Q: What does HSE06@PBE give for ordered NaCl0.5I0.5 in Amm2?
A: The theoretical band gap is 4.0 eV.

Task: estimate the PBE result for ordered Hf0.5Ti0.5Si in P21/m ([010] axis strained uniaxially by +2%).
Answer: density of states within about 0.2 eV of the Fermi level 0.270 states/eV per atom, energy relative to the unstrained cell 3.559 meV/atom and uniaxial stress, positive in tension 3.684 GPa

Q: What does CHGNet 0.3.0 (machine-learned potential) give for MoSi2-type AlAu2?
A: The lowest optical phonon at the zone centre (negative if imaginary) is 38.67 cm⁻¹.

Q: What does PBE+U give for ErVC2 in R-3m (at the lattice parameters of ErNbC2)?
A: The net moment is 0.8 μB/atom.

Q: What does Tersoff (force field) give for ordered Ge0.5625Si0.4375 in Pm (under biaxial strain of +2.4% in the (100) plane)?
A: The volume is 22 Å³/atom.

Task: estimate the PBE+D3 result for Na2LiGa3S3Se3 in P31c.
Answer: mean electron mass 0.42 m_e

Task: estimate the PBEsol result for Ti2CrN3 in Immm (under biaxial strain of +0.8% in the (001) plane).
Answer: density of states within about 0.2 eV of the Fermi level 0.382 states/eV per atom, spin polarisation near the Fermi level -17.73 %, largest spin moment on one atom 1.987 μB, energy relative to the unstrained cell 1.767 meV/atom and mean in-plane stress, positive in tension 4.473 GPa

Q: What does HSE06@PBE give for BiSbS3 in C2/m?
A: The theoretical band gap is 1.1 eV.

Task: estimate the PET-MAD-S 1.6 (machine-learned potential) result for B3As2Sb in Cm.
Answer: volume 15 Å³/atom

Task: estimate the PBE result for Nb.
Answer: volume 18 Å³/atom
Measurements on it find a volume of 17.98 Å³/atom (diffraction).

Task: estimate the PBE result for ordered Ga0.75Al0.25N in R3m.
Answer: volume 12 Å³/atom

Q: What does PBEsol give for ZnScAlO4 in Imma?
A: The static permittivity is 13.

Task: estimate the LDA result for ordered Mg0.5Zn0.5GeO3 in R3.
Answer: mean electron mass 0.30 m_e

Task: estimate the r2SCAN result for ordered CdS0.4Se0.6 in C2/m (remark: doubtful: the gap is so narrow that the bands may be crossed or inverted).
Answer: theoretical smallest direct gap 0.133 eV

Q: What does WC give for Hf3Nb3Al2C4 in P-3m1 ([0001] axis strained uniaxially by +1.5%)?
A: The density of states within about 0.4 eV of the Fermi level is 0.317 states/eV per atom.

Task: estimate the r2SCAN result for Ca2Cr2O5 in Pbam (under biaxial strain of +2% in the (001) plane) (remark: not the ground state).
Answer: net moment 0.7 μB/atom

Q: What does PW91 give for Ti2InC in P63/mmc (at 6 GPa)?
A: The volume is 15 Å³/atom.

Q: What does PET-MAD-S 1.6 (machine-learned potential) give for BaCu2S2 in I4/mmm ([100] axis strained uniaxially by -1%)?
A: The volume is 19 Å³/atom.
In experiments on unstrained BaCu2S2 (Pnma), the volume is 19.51 Å³/atom (diffraction).

Q: What does PBEsol give for NaNbO3 in R3m ([0001] axis strained uniaxially by +1.6%)?
A: The lattice constant a is 5.543 Å, the lattice constant c is 6.994 Å, the density is 4.387 g/cm³, the mean distance to the nearest neighbour is 2.000 Å, the shortest distance from Na to its first shell of neighbours is 2.514 Å and the longest distance from Na to its first shell of neighbours is 2.514 Å.
Experimentally, unstrained NaNbO3 (orthorhombic, Pbcm) has a density of 4.55 g/cm³.

Q: What does PBEsol give for Sr3Mn2O8 in R-3m (at the lattice parameters of Ba3Mn2O8)?
A: The net moment is 0.3 μB/atom.

Task: estimate the PBEsol result for MnFeAs in P-62m (under biaxial strain of +1.5% in the (10-10) plane).
Answer: net moment 1.5 μB/atom

Q: What does SevenNet-0 (machine-learned potential) give for ordered Hf0.75Zr0.25N in Cmmm (remark: without LO-TO splitting)?
A: The top optical phonon is 490 cm-1.

Q: What does PBEsol give for an isolated sheet of InCl?
A: The electron affinity is 2.6 eV.

Q: What does PBEsol give for an isolated sheet of MoReS2Se2?
A: The density of states within about 0.2 eV of the Fermi level is 0.511 states/eV per atom.